Simulation summary

PbC<sub>12</sub>N<sub>4</sub>H<sub>10</sub>Br<sub>2</sub> (No. 2) by r2SCAN + spin-orbit coupling => VB spin splitting 0.00 meV, spin-splitting parameter α of the valence band 0.00 eV Å, spin splitting Δ<sub>CB</sub> 0.00 meV, linear spin-splitting coefficient of the conduction band 0.00 eV Å
Br<sub>7</sub>MoTl<sub>3</sub> (No. 8) by hybrid DFT (HSE06) => calculated bandgap energy 0.25 eV
CuGa<sub>3</sub>Ir (No. 12) by DFT (r2SCAN) => N(E<sub>F</sub>) with SOC 0.24 per eV per atom
Cd5Te4S (R3m) by r2SCAN+rVV10 => avg. Bader charge (Cd) 0.67 e, avg. Bader charge (Te) -0.60 e, avg. Bader charge (S) -0.94 e
C<sub>12</sub>H<sub>14</sub>Br<sub>2</sub>CdN<sub>2</sub> (No. 14) by hybrid DFT (HSE06) => calculated bandgap energy 4.25 eV
CaPdAlGe2 (I-4m2) by DFT (r2SCAN) => calcium electric field gradient (V<sub>zz</sub>) 0.06 ×10²¹ V/m², asymmetry parameter of the electric field gradient at Ca 0.00, modulus of the calcium nuclear quadrupole coupling e²Qq/h 0.054 MHz, position of the highest-frequency peak in the calcium NQR spectrum 0.012 MHz, palladium electric field gradient (V<sub>zz</sub>) -2.15 ×10²¹ V/m², asymmetry parameter of the electric field gradient at Pd 0.00
MnNa<sub>3</sub>Te<sub>6</sub>Ti<sub>2</sub> (No. 12) by r2SCAN+rVV10 => V/N 26.8 Å3/atom
Cu<sub>3</sub>Mo<sub>4</sub>O<sub>12</sub> (No. 148) by r2SCAN+U => copper electric field gradient (V<sub>zz</sub>) -4.82 ×10²¹ V/m², asymmetry parameter of the electric field gradient at Cu 0.12, modulus of the copper nuclear quadrupole coupling e²Qq/h 25.6 MHz, position of the highest-frequency peak in the copper NQR spectrum 12.8 MHz
Cu5AuGa2 (I4/mmm) by DFT (r2SCAN) (remark: metallic, and in good metals electrons carry most of the heat) => electron thermal conductivity k<sub>e</sub> at 300 K (WF law) 100 W m⁻¹ K⁻¹, B/G 3.92, longitudinal wave speed c<sub>L</sub> 4.36 km/s, speed of sound (transverse waves) 1.90 km/s, Debye-averaged speed of sound 2.15 km/s, T<sub>D</sub> 272 K, minimal lattice thermal conductivity (k<sub>min</sub>) 0.82 W m⁻¹ K⁻¹
Mg<sub>14</sub>SbSn (No. 187) by DFT (r2SCAN) => avg. Bader charge (Sn) -3.15 e, avg. Bader charge (Sb) -2.74 e
Ge<sub>3</sub>Pt<sub>7</sub>Sr<sub>2</sub>Zr (No. 119) by DFT (r2SCAN) => avg. Bader charge (Sr) 1.42 e, avg. Bader charge (Zr) 1.97 e, avg. Bader charge (Pt) -0.81 e, avg. Bader charge (Ge) 0.28 e
As<sub>2</sub>CaNi<sub>2</sub> (No. 129) by DFT (r2SCAN) => unscreened Drude plasma frequency ħω_p 4.02 eV, minimum Drude plasma frequency over polarization directions 3.22 eV, lowest plasmon energy 16.49 eV, −ε′/ε″ (633 nm) 0.58, total solar absorptance of an opaque surface 42 %, luminous transmittance of a 10 nm thick film 47 % [lab value: As2CaNi2 (I4/mmm): plasma energy = 4.34 eV (single crystal, in the basal plane, 300 K, ab-plane reflectance)]
AlCuNi<sub>2</sub> (No. 65) by DFT (r2SCAN) => reflectance at 450 nm 52 %, reflectance at 550 nm 58 %, reflectance at 633 nm 62 %, reflectance at 650 nm 62 %
Al<sub>2</sub>Rh<sub>3</sub>Ta (No. 123) by DFT (r2SCAN) => ω<sub>p</sub> 5.37 eV, v<sub>F</sub>,rms 7.28 ×10⁵ m/s, ρ<sub>0λ</sub> product 12.8 ×10⁻¹⁶ Ω m², ω<sub>p</sub>,min 5.12 eV, maximum plasma frequency 5.49 eV, ρλ product along the best axis 11.5 ×10⁻¹⁶ Ω m²
Ba<sub>2</sub>Hg<sub>3</sub>O<sub>14</sub>Pd<sub>7</sub> (No. 12) by DFT (r2SCAN) => real dielectric function ε<sub>1</sub>(633 nm) 11, ε<sub>2</sub> at 633 nm 7.8
Sc3HfC2Se2 (P3m1) by DFT (r2SCAN) => ε<sub>2</sub> at 0.5 eV excluding the intraband (Drude) term 8.3, ε<sub>2</sub> at 0.75 eV excluding the intraband (Drude) term 1.2, ε<sub>2</sub> at 1 eV excluding the intraband (Drude) term 0.00, ε<sub>2</sub> at 1.25 eV excluding the intraband (Drude) term 0.07, ε<sub>2</sub> at 1.5 eV excluding the intraband (Drude) term 2.7, ε<sub>2</sub> at 2 eV excluding the intraband (Drude) term 9.3